CaCu3O4 (Pm-3n)
functional: r²SCAN+U
max. atomic moment: 0.59 μ_B
magnetisation μ0M: 0.00 T
energy of the lowest non-ferromagnetic order relative to the ferromagnetic state: -74 meV per magnetic atom

BaMn3Co8Sn3Sb2 (P4/mmm)
functional: r²SCAN
max. atomic moment: 3.43 μ_B
magnetisation μ0M: 0.00 T
absolute spin polarisation at the Fermi level: 0.00 %
energy of the lowest non-ferromagnetic order relative to the ferromagnetic state: -5 meV per magnetic atom

TiFe4Co4 (I4/mmm)
functional: r²SCAN
max. atomic moment: 2.89 μ_B
magnetisation μ0M: 1.86 T
absolute spin polarisation at the Fermi level: 37 %
energy of the lowest non-ferromagnetic order relative to the ferromagnetic state: 207 meV per magnetic atom

Fe6SnGe (P-6m2, no. 187)
functional: r²SCAN
max. atomic moment: 2.75 μ_B
magnetisation μ0M: 1.73 T
absolute spin polarisation at the Fermi level: 30 %
energy of the lowest non-ferromagnetic order relative to the ferromagnetic state: 59 meV per magnetic atom

Mn2CoAlC (P4/mmm, no. 123)
functional: r²SCAN
max. atomic moment: 2.82 μ_B
magnetisation μ0M: 1.43 T
absolute spin polarisation at the Fermi level: 37 %
energy of the lowest non-ferromagnetic order relative to the ferromagnetic state: 11 meV per magnetic atom

NiFe2AsTe2 (P21/m, no. 11)
functional: r²SCAN
max. atomic moment: 2.98 μ_B
magnetisation μ0M: 0.00 T
absolute spin polarisation at the Fermi level: 0.00 %
energy of the lowest non-ferromagnetic order relative to the ferromagnetic state: -139 meV per magnetic atom

MnRh3IrGa3 (Fd-3m, no. 227)
functional: r²SCAN
max. atomic moment: 3.91 μ_B
magnetisation μ0M: 0.49 T
absolute spin polarisation at the Fermi level: 10 %
energy of the lowest non-ferromagnetic order relative to the ferromagnetic state: 40 meV per magnetic atom

CoPt (R-3m, no. 166)
functional: r²SCAN
max. atomic moment: 2.10 μ_B
magnetisation μ0M: 0.97 T
absolute spin polarisation at the Fermi level: 55 %
energy of the lowest non-ferromagnetic order relative to the ferromagnetic state: 12.2 meV per magnetic atom
observed: CoPt (CuAuI type, P4/mmm): ordered moment 1.6 μB (for Co, atomically ordered); CoPt (L1_0, P4/mmm): saturation magnetisation 1.01 T (298 K)

CeYN2 (R-3m, no. 166)
functional: r²SCAN
remark: the magnetic order is undecided
max. atomic moment: 0.55 μ_B
magnetisation μ0M: 0.00 T
absolute spin polarisation at the Fermi level: 0.00 %
energy of the lowest non-ferromagnetic order relative to the ferromagnetic state: -3 meV per magnetic atom

eta-Ti3Cr3O
functional: r²SCAN
max. atomic moment: 1.48 μ_B
magnetisation μ0M: 0.00 T
absolute spin polarisation at the Fermi level: 0.00 %

BiTi8O7 (Cmmm, no. 65)
functional: r²SCAN
remark: the magnetic order is undecided
max. atomic moment: 0.29 μ_B
magnetisation μ0M: 0.05 T
absolute spin polarisation at the Fermi level: 26 %
energy of the lowest non-ferromagnetic order relative to the ferromagnetic state: 1 meV per magnetic atom

NiPSe (Pbca)
functional: r²SCAN
remark: the magnetic order is undecided
max. atomic moment: 0.37 μ_B
magnetisation μ0M: 0.00 T
absolute spin polarisation at the Fermi level: 0.00 %
energy of the lowest non-ferromagnetic order relative to the ferromagnetic state: -2 meV per magnetic atom

BaPt63 (Fm-3m, no. 225)
functional: r²SCAN
remark: the magnetic order is undecided
max. atomic moment: 0.27 μ_B
magnetisation μ0M: 0.18 T
absolute spin polarisation at the Fermi level: 19 %
energy of the lowest non-ferromagnetic order relative to the ferromagnetic state: 1 meV per magnetic atom

MnAuS2 (P-6m2, no. 187)
functional: r²SCAN
remark: the magnetic order is undecided
max. atomic moment: 3.70 μ_B
magnetisation μ0M: 0.00 T
absolute spin polarisation at the Fermi level: 0.00 %

CuV2O6 (Pbcn, no. 60)
functional: r²SCAN
max. atomic moment: 0.66 μ_B
magnetisation μ0M: 0.00 T
energy of the lowest non-ferromagnetic order relative to the ferromagnetic state: -6 meV per magnetic atom
observed: CuV2O6 (P-1): ordered moment 0.72 μB (for Cu, assuming one of two possible magnetic structures, extrapolated to 0 K, by neutron diffraction, on a powder)

PdV2F12 (P-1, no. 2)
functional: r²SCAN+U+rVV10
max. atomic moment: 1.39 μ_B
magnetisation μ0M: 0.00 T
energy of the lowest non-ferromagnetic order relative to the ferromagnetic state: -1 meV per magnetic atom

NaCd30MoTe24Se8 (Cmm2)
functional: r²SCAN+rVV10
max. atomic moment: 2.01 μ_B
magnetisation μ0M: 0.00 T
energy of the lowest non-ferromagnetic order relative to the ferromagnetic state: -1 meV per magnetic atom

RhTiCl6 (C2, no. 5)
functional: r²SCAN+U
max. atomic moment: 0.82 μ_B
magnetisation μ0M: 0.00 T
energy of the lowest non-ferromagnetic order relative to the ferromagnetic state: -1 meV per magnetic atom

Li5Mo7Si4N18 (P3m1, no. 156)
functional: r²SCAN
remark: the magnetic order is undecided
max. atomic moment: 0.13 μ_B
magnetisation μ0M: 0.03 T
absolute spin polarisation at the Fermi level: 26 %
energy of the lowest non-ferromagnetic order relative to the ferromagnetic state: 0.0 meV per magnetic atom

CsNi20N4 (Cmmm, no. 65)
functional: r²SCAN
remark: the magnetic order is undecided
max. atomic moment: 0.90 μ_B
magnetisation μ0M: 0.28 T
absolute spin polarisation at the Fermi level: 23 %
energy of the lowest non-ferromagnetic order relative to the ferromagnetic state: 0.0 meV per magnetic atom

NaPb12WS14 (R-3, no. 148)
functional: r²SCAN+rVV10
remark: the magnetic order is undecided
max. atomic moment: 1.74 μ_B
magnetisation μ0M: 0.05 T
energy of the lowest non-ferromagnetic order relative to the ferromagnetic state: 2 meV per magnetic atom

NaCo3Se3 (P63/m, no. 176)
functional: r²SCAN
max. atomic moment: 1.98 μ_B
magnetisation μ0M: 0.00 T
energy of the lowest non-ferromagnetic order relative to the ferromagnetic state: -61 meV per magnetic atom

Cr2CN (P-6m2, no. 187)
functional: r²SCAN
remark: the magnetic order is undecided
max. atomic moment: 0.29 μ_B
magnetisation μ0M: 0.18 T
absolute spin polarisation at the Fermi level: 43 %
energy of the lowest non-ferromagnetic order relative to the ferromagnetic state: 2 meV per magnetic atom

Ag3Bi4O12 (R-3)
functional: r²SCAN
max. atomic moment: 0.38 μ_B
magnetisation μ0M: 0.05 T
absolute spin polarisation at the Fermi level: 93 %
energy of the lowest non-ferromagnetic order relative to the ferromagnetic state: 13 meV per magnetic atom

CsTa4Si8N16 (P-6m2)
functional: r²SCAN+rVV10
max. atomic moment: 0.18 μ_B
magnetisation μ0M: 0.00 T
energy of the lowest non-ferromagnetic order relative to the ferromagnetic state: -11 meV per magnetic atom

Sc5Ti2Al13 (P4/mmm, no. 123)
functional: r²SCAN
remark: the magnetic order is undecided
max. atomic moment: 0.36 μ_B
magnetisation μ0M: 0.00 T
absolute spin polarisation at the Fermi level: 0.00 %
energy of the lowest non-ferromagnetic order relative to the ferromagnetic state: -1 meV per magnetic atom

LaMg2Ni9 (R-3m, no. 166)
functional: r²SCAN
max. atomic moment: 0.45 μ_B
magnetisation μ0M: 0.23 T
absolute spin polarisation at the Fermi level: 50 %
energy of the lowest non-ferromagnetic order relative to the ferromagnetic state: 12 meV per magnetic atom

V2AsTe3I (P3m1, no. 156)
functional: r²SCAN+D4
max. atomic moment: 2.56 μ_B
magnetisation μ0M: 0.00 T
energy of the lowest non-ferromagnetic order relative to the ferromagnetic state: -96.5 meV per magnetic atom

NaCa2Mn2V3O12 (I41/acd)
functional: r²SCAN+U
max. atomic moment: 4.15 μ_B
magnetisation μ0M: 0.00 T
energy of the lowest non-ferromagnetic order relative to the ferromagnetic state: -2 meV per magnetic atom

NaSr7Zn8O16 (Cm, no. 8)
functional: r²SCAN
remark: the magnetic order is undecided
max. atomic moment: 0.11 μ_B
magnetisation μ0M: 0.02 T
absolute spin polarisation at the Fermi level: 37 %
energy of the lowest non-ferromagnetic order relative to the ferromagnetic state: 2 meV per magnetic atom

KNi2Ga4 (P4/mmm, no. 123)
functional: r²SCAN
remark: the magnetic order is undecided
max. atomic moment: 0.42 μ_B
magnetisation μ0M: 0.07 T
absolute spin polarisation at the Fermi level: 18 %
energy of the lowest non-ferromagnetic order relative to the ferromagnetic state: 0.0 meV per magnetic atom

Mn6SiB2 (Immm)
functional: r²SCAN
max. atomic moment: 2.97 μ_B
magnetisation μ0M: 0.00 T
absolute spin polarisation at the Fermi level: 0.00 %
energy of the lowest non-ferromagnetic order relative to the ferromagnetic state: -86 meV per magnetic atom